compound & symmetry & case & observed & functional & remark & maximum zone-center phonon frequency (no LO-TO splitting) [cm⁻¹] \\
\hline
half-Heusler TaFeSb & F$\bar{4}$3m & - & - & PBE+U & without LO-TO splitting & 263 \\
BaSnPCl & R3m & - & - & DFT-PBEsol & without LO-TO splitting & 249 \\
sulvanite-type Cu3TaSe4 & P-43m & +2.4% uniaxial strain along [111], other dimensions held & - & DFT-PBEsol & without LO-TO splitting & 278 \\
MoTe2 & - & sheet, -0.5% biaxial strain in its plane & - & DFT-r2SCAN & without LO-TO splitting & 293 \\
GaAlO3 & R32 & +1.5% biaxial strain in the (0001) plane, other dimensions held & - & DFT-PBEsol & without LO-TO splitting & 670 \\
Al$_{6}$P$_{4}$SbAs & Cm & - & - & PET-OMAD-S+D3(BJ) (machine-learned potential) & without LO-TO splitting & 448 \\
ordered Ge$_{0.25}$Si$_{0.75}$ & Pmn2$_{1}$ & (001) plane strained biaxially by +1.5% & Ge0.25Si0.75 (diamond-type random alloy, Fd-3m): highest zone-centre phonon 502 cm⁻¹ (film, 300 K, Raman scattering) & MACE-MPA-0 (machine-learned potential) & without LO-TO splitting & 393 \\
CdZn$_{3}$S$_{2}$Se$_{2}$ & P3m1 & - & - & SevenNet-l3i5 (machine-learned potential) & without LO-TO splitting & 297 \\
In2PSb & P-4m2 & - & - & DFT (LDA) & without LO-TO splitting & 290 \\
ordered In$_{0.5}$Ga$_{0.5}$N & P3m1 & [1$\bar{1}$00] axis strained uniaxially by -1.5% & - & GFN1-xTB (tight binding) & without LO-TO splitting & 468 \\
GaSb & - & - & highest zone-centre phonon 225.6 cm⁻¹ (zinc blende, Raman scattering) & DFT-PBEsol & without LO-TO splitting & 222 \\
CsSrI$_{3}$ & Pm$\bar{3}$m & - & - & SevenNet-0+D3(BJ) (machine-learned potential) & without LO-TO splitting & 132 \\
HgZn$_{3}$S$_{2}$Se$_{2}$ & Pmm2 & - & - & Stillinger-Weber (force field) & without LO-TO splitting & 433 \\
ordered In$_{0.25}$Ga$_{0.75}$N & P$\bar{4}$m2 & - & - & DFT-PBEsol & without LO-TO splitting & 664 \\
HfRuNiSi$_{2}$ & I$\bar{4}$m2 & - & - & PET-OMat-S (machine-learned potential) & without LO-TO splitting & 515 \\
Pt$_{3}$Zn & Pm$\bar{3}$m & at the lattice parameters of Ag$_{3}$Zn & - & SevenNet-l3i5 (machine-learned potential) & without LO-TO splitting & 100 \\